First-principles data

Q: What does r²SCAN give for CaCu4P2 (space group R-3m) ((0001) biaxial strain, ε = -0.5%)?
A: The volume is 14.6 Å³ per atom.

Task: estimate the ωB97X result for GaGeS (space group R-3m).
Answer: calculated band gap 5.50 eV

Task: estimate the revTPSS result for HfVBr6 (space group P-31m) (remark: doubtful: it includes the strain energy of another functional's geometry).
Answer: formation energy -1.33 eV per atom

Q: What does PBEsol+D3 give for Cu2CaGeTe4 (space group I-42m) ((100) biaxial strain, ε = -2.4%)?
A: The energy relative to the unstrained cell is 2.893 meV/atom and the mean in-plane stress, positive in tension is -0.654 GPa.

Q: What does r²SCAN give for A15 Nb3Rh (+1% axial strain in the [110] direction)?
A: The calculated band gap is 0.00 eV.
Experimentally, unstrained Nb3Rh (A15, Pm-3n) has a band gap of 0 eV (a metal, no gap).

Task: estimate the r²SCAN result for ordered AlAs0.25Sb0.75 (space group P3m1) (+1.5% axial strain in the [0001] direction).
Answer: lowest optical phonon at the zone centre (negative if imaginary) 45.32 cm⁻¹, mean lattice thermal conductivity at 300 K 34.33 W/(m K), lattice thermal conductivity across the c axis at 300 K 37.46 W/(m K), lattice thermal conductivity along the c axis at 300 K 28.08 W/(m K) and mean lattice thermal conductivity at 300 K with a single isotope of each element 35.37 W/(m K)

Task: estimate the GW (G0W0@r2SCAN) result for In2C3N6 (space group C2/m) (+3% [100] uniaxial strain, lateral dimensions fixed).
Answer: calculated band gap 2.58 eV

Task: estimate the HSE result for YNiAs (space group P6_3/mmc).
Answer: lowest optical phonon at the zone centre (negative if imaginary) 79.07 cm⁻¹

Task: estimate the HSE06+D3 result for BSeCl (space group Amm2) (+2% axial strain in the [010] direction).
Answer: lattice constant a 3.202 Å, lattice constant b 7.717 Å, lattice constant c 6.502 Å, density 2.588 g/cm³, mean distance to the nearest neighbour 1.799 Å and shortest distance from Se to its first shell of neighbours 1.961 Å

Task: estimate the GGA-PBEsol result for ordered NbAs0.125P0.875 (space group Cmm2) (under 3 GPa).
Answer: lowest optical phonon at the zone centre (negative if imaginary) 92.57 cm⁻¹

Q: What does GGA-PBEsol give for Fe3Sn2Pb (space group Amm2)?
A: The volume is 17.9 Å³ per atom.

Task: estimate the SevenNet-l3i5 (machine-learned potential) result for BaCu2SiTe3Se (space group Cm).
Answer: volume 29.0 Å³ per atom

Task: estimate the GGA-PBEsol result for SrAl2Te4 (space group P4/nbm) ((110) biaxial strain, ε = -3%).
Answer: volume 30.6 Å³ per atom

Q: What does rVV10 give for ordered Sb2Te2.75S0.25 (space group Pm)?
A: The highest zone-centre vibration of the computed cell is 246.8 cm⁻¹ and the energy of mixing from Sb2S3 and Sb2Te3 in the Pnma structure is 7.067 meV/atom.

Task: estimate the HSE result for CdZn2S2Se (space group Imm2).
Answer: calculated band gap 2.28 eV

Q: What does r²SCAN give for AgCu2PS4 (space group Pmn2_1) ((001) biaxial strain, ε = -1.6%)?
A: The lowest optical phonon at the zone centre (negative if imaginary) is 40.47 cm⁻¹, the mean electronic relative permittivity is 7.888 and the long-wavelength refractive index (mean over directions) is 2.808.

Task: estimate the PET-OMat-S (machine-learned potential) result for LaInO3 (space group P63/mmc) (+2.4% biaxial strain in the (0001) plane).
Answer: energy relative to the unstrained cell 8.633 meV/atom and mean in-plane stress, positive in tension 3.483 GPa

Task: estimate the GGA-PBEsol result for In2GaBSb2As2 (space group Pmm2).
Answer: calculated band gap 0.00 eV

Task: estimate the r²SCAN result for Pb3SnSeTe3 (space group P4/mmm) (under biaxial strain of +3% in the (001) plane, other dimensions fixed).
Answer: mean distance to the nearest neighbour 3.176 Å, shortest distance from Te to its first shell of neighbours 3.186 Å and longest distance from Te to its first shell of neighbours 3.306 Å

Q: What does HSE give for NaNbO3 (space group P4mm)?
A: The calculated smallest direct gap is 4.080 eV and the median energy of the optical transitions is 7.951 eV.
As measured, NaNbO3 (Pbcm) has a smallest direct gap of 4.45 eV (295 K, spectroscopic ellipsometry).

Q: What does vdW-DF-cx give for Ca2PdAgP2 (space group P-6m2)?
A: The formation energy is -0.91 eV per atom.

Q: What does HSE give for NbCo2Zn (space group Fm-3m) ((001) biaxial strain, ε = +1.2%) (remark: doubtful)?
A: The volume is 14.1 Å³ per atom.

Task: estimate the GGA-PBEsol result for Cs6OSe2 (space group P-3m1) (on the lattice of Cs6OPo2).
Answer: mean electronic relative permittivity 4.280 and long-wavelength refractive index (mean over directions) 2.069

Task: estimate the WC result for ScAl2N3 (space group I-4m2).
Answer: volume 11.7 Å³ per atom

Q: What does HSE12s give for LaSc2Cu (space group P4mm) (remark: without LO-TO splitting)?
A: The highest zone-center phonon is 196 cm⁻¹.

Q: What does HSE give for CaMnSe2O8 (space group C2/m) (same cell size and shape as CaMnS2O8)?
A: The largest spin moment on one atom is 4.403 μB.

Q: What does DFT-LDA give for 3R-TaS2 (space group R3m) (-3% uniaxial strain along [0001])?
A: The density of states within about 0.2 eV of the Fermi level is 0.759 states/eV per atom, the mean Fermi velocity is 2.916 10⁵ m/s, the energy relative to the unstrained cell is 3.409 meV/atom and the uniaxial stress, positive in tension is -2.086 GPa.

Task: estimate the optB88-vdW result for ordered LaHf0.5Zr0.5Ge (space group C2/m).
Answer: calculated band gap 0.00 eV

Task: estimate the GGA-PBEsol result for SrAg6F8 (space group R-3).
Answer: elastic constant C13 58.59 GPa, elastic constant C33 79.16 GPa, elastic constant C44 23.46 GPa, Poisson's ratio (Hill average) 0.415, longitudinal speed of sound in a polycrystal 3.393 km/s and transverse speed of sound in a polycrystal 1.290 km/s

Q: What does HSE give for CsAgH2I4 (space group I422) (remark: without LO-TO splitting)?
A: The highest zone-center phonon is 653 cm⁻¹.

Q: What does PET-MAD-S 1.6+D3(BJ) (machine-learned potential) give for K2CdThTe2S2 (space group P2/m) (remark: doubtful: the cell and its end members may not have kept one structure)?
A: The energy of mixing from K2CdThTe4 and K2CdThS4 in the P2/m structure is -8.425 meV/atom.

Task: estimate the r2SCAN+D3(BJ) result for SnSTe (space group P3m1).
Answer: volume 27.4 Å³ per atom